compound & space group & case & functional & result & observed \\
\hline
lithium niobate-type magnesium metatitanate & - & under biaxial strain of +2% in the (10$\bar{1}$0) plane, other dimensions fixed & r2SCAN meta-GGA & mean NN distance 1.895 Å; min. O–1NN distance 1.846 Å; longest O–X distance (X = first-shell neighbor) 2.208 Å & - \\
Pt$_3$Al & P$\bar{6}$m2, hexagonal & constrained to the Au$_3$Al lattice & r2SCAN meta-GGA & mean NN distance 2.674 Å; ⟨d$_{NN}$⟩ (Pt site, 12-fold coordination) 2.939 Å & - \\
ZnPbSn$_2$P$_3$Sb & P1, triclinic & under biaxial strain of +1% in the (100) plane, other dimensions fixed & r2SCAN meta-GGA & mean NN distance 2.552 Å; min. Pb–1NN distance 2.847 Å; longest Pb–X distance (X = first-shell neighbor) 2.987 Å & - \\
Pb2GeS2Se & I4/mmm & on the lattice of Pb2SnS2Se & r2SCAN meta-GGA & mean NN distance 2.849 Å; ⟨d$_{NN}$⟩ (Ge site, 6-fold coordination) 2.909 Å & - \\
SrCu2O2 & I41/amd & - & DFT (PBEsol) & mean NN distance 1.953 Å; cell parameter a 5.419 Å; mean separation ⟨d⟩ between strontium and its 6 closest neighbors 2.617 Å & a = 5.48, c = 9.82 Å \\
PbCO$_2$Cl & C2/m, monoclinic & under biaxial strain of +2% in the (010) plane, other dimensions fixed & r2SCAN meta-GGA & mean NN distance 1.835 Å; min. Pb–1NN distance 2.475 Å; longest Pb–X distance (X = first-shell neighbor) 2.835 Å & - \\
LuSH & P-6m2 & on the lattice of YSH & r2SCAN meta-GGA & mean NN distance 2.395 Å; ⟨d$_{NN}$⟩ (Lu site, 3-fold coordination) 2.162 Å & - \\
CdPb$_2$SnTe$_4$ & P2/m, monoclinic & constrained to the MgPb$_2$SnTe$_4$ lattice & r2SCAN meta-GGA & mean NN distance 3.132 Å; ⟨d$_{NN}$⟩ (Cd site, 6-fold coordination) 3.088 Å & - \\
wurtz-stannite Ag$_2$CdSiS$_4$ & - & under biaxial strain of +2.4% in the (010) plane, other dimensions fixed & r2SCAN meta-GGA & mean NN distance 2.308 Å; min. Si–1NN distance 2.144 Å; longest Si–X distance (X = first-shell neighbor) 2.162 Å & - \\
ZnIn$_2$GeO$_6$ & P$\bar{3}$m1, trigonal & constrained to the ZnGa$_2$GeO$_6$ lattice & r2SCAN+D3(BJ) & mean NN distance 1.977 Å; ⟨d$_{NN}$⟩ (In site, 4-fold coordination) 1.994 Å & - \\
Cu4TiSe4 & I-42m & on the lattice of Cu4TiS4 & r2SCAN meta-GGA & mean NN distance 2.307 Å; ⟨d$_{NN}$⟩ (Se site, 5-fold coordination) 2.334 Å & - \\
silver trifluoride (AgF$_3$) & R$\bar{3}$c, rhombohedral & - & r2SCAN meta-GGA & mean NN distance 2.033 Å; c-axis length 14.07 Å; ⟨d$_{NN}$⟩ (Ag site, 6-fold coordination) 2.033 Å & - \\